Crystal & Symmetry & System & Theory & Remark & Result & lab value \\
\hline
tetragonal TiBaN2 & P4/nmm & - & DFT-PBEsol & - & E_f -1.41 eV per atom & - \\
rhombohedral InSm6Tl7Se14 & R-3 & - & the Hubbard-I limit (on PBEsol, with multiplets scaled to measurement) & - & valence of the f ion in the Hubbard-I limit 3; valence-band-to-f charge-transfer energy in the Hubbard-I approximation 1.9 eV & - \\
defect chalcopyrite mercury thiogallate & - & (110) surface plane & HSE06, with the vacuum from r²SCAN+rVV10 & - & HSE06 ionisation potential (IP) 7.96 eV; EA (HSE06) 5.26 eV & - \\
tetragonal AlReLi & P4/nmm & - & DFT-r2SCAN & - & theoretical energy band gap 0.00 eV & - \\
SiC: 4H-SiC with 4 C and 1 H added, structure 6e0325 & - & - & DFT-r2SCAN & - & ΔE vs. initial structure -7.26 eV & - \\
(111) surface of copper after addition of 1 F and 2 S (geometry 507555) & - & - & DFT-r2SCAN & - & ΔE vs. initial structure -0.90 eV & - \\
cubic SnNi4Sc & F-43m & - & DFT-r2SCAN & - & density ρ 8.29 g/cc; E_hull (compound itself excluded from the hull) -20 meV atom⁻¹; cohesive energy 4.67 eV per atom; total DOS at the Fermi energy 0.72 per eV per atom & - \\
Si: the Si(001) surface with 2 As and 4 H added, structure c9eaf5 & - & - & our DFT code (PBEsol) & - & ΔE vs. initial structure -2.47 eV & - \\
h-boron nitride & P63/mmc & - & r²SCAN+D4 & - & density ρ 2.31 g/cc; E_hull (compound itself excluded from the hull) -1248 meV atom⁻¹ & density 2.3 g/cm³ (hexagonal) \\
hexagonal Sn3CuOs2Nb3 & P-62m & - & DFT-r2SCAN & - & E_f -0.01 eV per atom & - \\
SiC (polytype 4H, dopant Ga, dopant concentration 10^18.05/cm³, growth temp. 1400 °C, anion share 1) & - & - & VASP (PBEsol with hybrid band edges) & in holes, at the solubility limit & log10 of the doping limit in cm⁻³ 14.92 & - \\
monoclinic ZnCd2TeO6 & P21/c & - & DFT-r2SCAN & - & E_f -1.35 eV per atom & - \\